[r2SCAN+rVV10] Sr2SiSe4 [Ama2]: electron density of states mass = 0.54 m_e, effective density of conduction states at 300 K = 9.8e+18 per cm³, distance to the next conduction band = 0.55 eV, hole mass = 1.4 m_e, hole density of states mass = 1.4 m_e, effective density of valence states at 300 K = 4.2e+19 per cm³
[DFT (r2SCAN)] V2FeRu3 [P4/mmm]: mean interband ε2 from 800 to 2500 nm = 41
[r2SCAN+U] CeNi2F8 [C2/m]: net moment = 0.00 μB/atom
[r2SCAN+rVV10] NaBeInF4 [P21/m]: field gradient Vzz (Na) = -0.93 ×10²¹ V/m², field gradient's asymmetry (Na) = 0.48, quadrupole coupling size (Na) = 2.34 MHz, highest NQR line (Na) = 1.22 MHz, field gradient Vzz (Be) = -0.25 ×10²¹ V/m², field gradient's asymmetry (Be) = 0.74
[DFT (r2SCAN)] LaIrZnAl [R3m]: plasma frequency = 4.18 eV, rms Fermi velocity = 5.43 ×10⁵ m/s, resistivity times mean free path = 17.0 ×10⁻¹⁶ Ω m², lowest plasma frequency = 2.85 eV, highest plasma frequency = 4.70 eV, resistivity times mean free path along best axis = 13.5 ×10⁻¹⁶ Ω m²
[DFT (r2SCAN)] KRaLaWO6 [F-43m]: volume = 16.1 Å³/atom
[r2SCAN+rVV10] TlAcTe2 [R-3m]: volume = 39.7 Å³/atom
[r2SCAN+rVV10] AgInBr5 [C2/c]: mean Bader basin volume (Ag) = 17.9 Å³, mean Bader basin volume (In) = 17.8 Å³, mean Bader basin volume (Br) = 35.0 Å³
[r2SCAN+U] YCo2CmO6 [Pmc21]: net moment = 0.00 μB per formula unit
[hybrid DFT (HSE06)] NaCuHg2F8 [Cmmm]: calculated least direct gap = 2.60 eV, calculated band gap with spin-orbit coupling = 2.51 eV
[DFT (r2SCAN)] hcp Re [P63/mmc]: elastic constant (C11) = 653 GPa, elastic constant (C12) = 290 GPa, elastic constant (C13) = 224 GPa, elastic constant (C33) = 710 GPa, elastic constant (C44) = 157 GPa; vs experimental value: C11 618.2 GPa (hexagonal, single crystal, 298 K), C12 277 GPa (hexagonal, single crystal, 293 K, ultrasonic), C13 207.8 GPa (hexagonal, single crystal, 298 K), C33 682.7 GPa (single crystal, 300 K), C44 162.5 GPa (single crystal, 298 K, adiabatic)
[DFT (r2SCAN)] LaMg5 [P6/mmm]: nearest neighbours (Mg–Mg) = 3.03 Å, nearest neighbours (La–Mg) = 3.50 Å
[hybrid DFT (HSE06)] Mn2ZrWO8 [Cmmm]: sizes of the largest moments within atomic spheres (Mn) = 3.36 μB
[DFT (r2SCAN)] Ta2MnFe3 [R-3m]: elastic constant (C11) = 361 GPa, elastic constant (C12) = 124 GPa, elastic constant (C13) = 98.6 GPa, elastic constant (C33) = 349 GPa, elastic constant (C44) = 108 GPa, elastic constant (C14) = 13.7 GPa
[DFT (r2SCAN)] ScFeP [P-62m] (remark: metallic, and in good metals electrons carry most of the heat): bulk over shear modulus = 1.33, longitudinal sound speed = 7.06 km/s, transverse sound speed = 4.32 km/s, mean sound speed = 4.77 km/s, Debye temperature = 587 K, minimum lattice thermal conductivity = 1.5 W/(m K)
[DFT (r2SCAN)] Ca3Cu2Sn3 [Cmcm]: resistivity times mean free path along worst axis = 36.6 ×10⁻¹⁶ Ω m²
[DFT (r2SCAN)] MgZn2TeO6 [C2/c]: electrons per atom (filled shells, O 2p) = 5.2, band centre from the valence band top (filled shells, O 2p) = -2.45 eV
[DFT (r2SCAN)] FeCoGe4 [Cmmm]: mean Bader basin volume (Fe) = 12.4 Å³, mean Bader basin volume (Co) = 12.8 Å³, mean Bader basin volume (Ge) = 18.6 Å³
[DFT (r2SCAN)] K2S2O6 [P321]: bulk modulus = 15 GPa
[DFT (r2SCAN)] PtAu2 [C2/m]: volume = 16.7 Å³/atom
[DFT (r2SCAN)] Ca3RhAl3Si2 [P-62m] (remark: metallic, and in good metals electrons carry most of the heat): bulk over shear modulus = 1.67, longitudinal sound speed = 6.41 km/s, transverse sound speed = 3.70 km/s, mean sound speed = 4.11 km/s, Debye temperature = 452 K, minimum lattice thermal conductivity = 1.0 W/(m K)
[r2SCAN+U] paraelectric hexagonal YMnO3: electron density of states mass = 1.8 m_e, effective density of conduction states at 300 K = 5.9e+19 per cm³, distance to the next conduction band of its spin = 0.00 eV, hole mass = 1.1 m_e, hole density of states mass = 2.1 m_e, effective density of valence states at 300 K = 7.4e+19 per cm³
[DFT (r2SCAN)] Rh3PtGa [C2/c]: calculated band gap with spin-orbit coupling = 0.00 eV
[r2SCAN+U] Ag2MnF8 [C2/m]: mean Bader charge (Ag) = 1.33 e, mean Bader charge (Mn) = 2.27 e, mean Bader charge (F) = -0.62 e
[DFT (r2SCAN)] NdS2 [P21/c]: bulk over shear modulus = 1.86, longitudinal sound speed = 5.14 km/s, transverse sound speed = 2.88 km/s, mean sound speed = 3.21 km/s, Debye temperature = 340 K, minimum lattice thermal conductivity = 0.77 W/(m K)
[DFT (r2SCAN)] La21Fe8C12Bi7 [Fm-3m] (remark: metallic, and in good metals electrons carry most of the heat): bulk over shear modulus = 1.55, longitudinal sound speed = 3.99 km/s, transverse sound speed = 2.35 km/s, mean sound speed = 2.61 km/s, Debye temperature = 269 K, minimum lattice thermal conductivity = 0.58 W/(m K)
[r2SCAN+rVV10] CuSH [P21]: electrons per atom (filled shells, Cu 3d) = 9.8, band centre from the valence band top (filled shells, Cu 3d) = -2.18 eV, electrons per atom (filled shells, H 1s) = 0.6, band centre from the valence band top (filled shells, H 1s) = -6.54 eV, electrons per atom (filled shells, S 3p) = 4.8, band centre from the valence band top (filled shells, S 3p) = -4.65 eV
[DFT (r2SCAN)] Ru5CuGa6 [Immm]: resistivity times mean free path along worst axis = 24.8 ×10⁻¹⁶ Ω m²
[DFT (r2SCAN)] CaCuAl [Pbcm]: states at the Fermi level per eV per atom of its element (Ca 3d) = 0.49, states at the Fermi level per eV per atom of its element (Cu 3d) = 0.074, states at the Fermi level per eV per atom of its element (Al 3p) = 0.44
[DFT (r2SCAN)] Pu2N2Te [I4/mmm]: sizes of spin moments (with spin-orbit coupling, Pu) = 3.52 μB, sizes of spin moments (with spin-orbit coupling, N) = 0.25 μB, sizes of spin moments (with spin-orbit coupling, Te) = 0.14 μB, net spin moment (with spin-orbit coupling) = 7.71 μB per formula unit
[DFT (r2SCAN)] Zr3AuZn2 [P4/mmm]: plasma frequency = 3.22 eV, rms Fermi velocity = 3.25 ×10⁵ m/s, resistivity times mean free path = 16.8 ×10⁻¹⁶ Ω m², lowest plasma frequency = 2.64 eV, highest plasma frequency = 3.47 eV, resistivity times mean free path along best axis = 14.8 ×10⁻¹⁶ Ω m²
[hybrid DFT (HSE06)] MnPdIrO6 [P-31c]: calculated band gap = 0.00 eV